Simulation summary

## Hf₄In₂BN (P-3m1), (10-10) facet, 8.6-Å-thick slab
r²SCAN results
average nearest-neighbor distance: 2.446 Å
slab thickness d between the centres of the outermost atoms: 7.806 Å
minimum distance between any two atoms: 2.184 Å

## PdNi₂Au₃Sn₆ (P-3m1)
HSE results
remark: doubtful: it includes the strain energy of another functional's geometry
ΔHf: -0.3 eV/atom

## ordered In₀.₂₅Ga₀.₇₅Sb (Pmm2)
HISS results
calculated maximum gap around the Fermi energy: 0.793 eV
calculated occupied-unoccupied gap: 0.793 eV
experiment: In0.25Ga0.75Sb (alloy, F-43m): band gap 0.5 eV (polycrystal, 300 K, electrical and optical)

## potassium hexafluoroiridate(IV) (P-3m1)
r²SCAN results
lattice parameter along the a axis: 5.767 Å
c lattice constant: 4.585 Å
experiment: a = 5.789, c = 4.651 Å (diffraction)

## La₂PdCu (Amm2), (0 1 0) facet, 5.9-Å-thick slab
vdW-DF-cx results
electron work function: 2.6 eV

## YNiAu (P2₁/c), (0 0 1) facet, 6.8-Å-thick slab
MACE-MPA-0 (machine-learned potential) results
E_surf: 1.2 J m⁻²

## Rb₂Te₅ (C2/m), (1 1 0) facet, 20.2-Å-thick slab
optB88-vdW results
CBM depth below vacuum: 3.0 eV

## B1 gallium phosphide, (0 0 1) facet, 12.7-Å-thick slab
PBEsol+D3(BJ) results
remark: doubtful: it includes the strain energy of another functional's geometry
E_surf: 0.9 J m⁻²
experiment: GaP (F-43m): surface energy 1.5 J/m² (single crystal, (110) face, indentation bend fracture)

## MoPd₁₂ (Im-3), neutral Pd monovacancy, 26-site supercell, μ_Pd at the Pd-rich limit
vdW-DF-C09 results
remark: doubtful: it includes the strain energy of another functional's geometry
E_f: 1.8 eV

## La₄InTe₃ (I4/mmm), Pb at the In position, 1 out of 4
HSE results
substitution energy E_sub: -0.6 eV

## HfNi₆Si₄ (P-6m2), neutral Si monovacancy (9-fold site), 33-atom supercell, elemental reference states
r²SCAN results
E_f: 2.9 eV

## PdAuO₂ (P6₃/mmc), neutral Au on the Pd site, 32-atom supercell, elemental reference states
MACE-MPA-0 (machine-learned potential) results
E_f: 1.2 eV

## In3Te4 (R-3m), Cl substituting for Te (3-fold site), 1 in 16
HSE06+D3(BJ) results
remark: doubtful
density of states within about 0.4 eV of the Fermi energy: 0.202 states/eV per atom

## WAlO₄ (C2/m), P at the O position (site 1 of 3), x_P = 6.25%
HSE results
remark: doubtful: the run may have ended in a false, metastable or unconverged electronic or spin state
calculated maximum gap around the Fermi energy: 0.732 eV
calculated occupied-unoccupied gap: 0.000 eV
total magnetization of the cell: 0.000 μ_B
max. atomic spin moment ms: 0.000 μ_B

## TiTa₂Nb₃C₃ (R3), neutral Ta monovacancy (site 2 of 2), 36 atoms/cell
r²SCAN results
average outward relaxation of the first-neighbor shell around the defect: 0.070 Å
largest displacement magnitude among host-lattice atoms: 0.094 Å

## FeSi-type ruthenium monosilicide, Ir at the Ru position, x_Ir = 6.25%
GGA-PBEsol results
remark: doubtful
total magnetization of the cell: 0.471 μ_B
max. atomic spin moment ms: 0.056 μ_B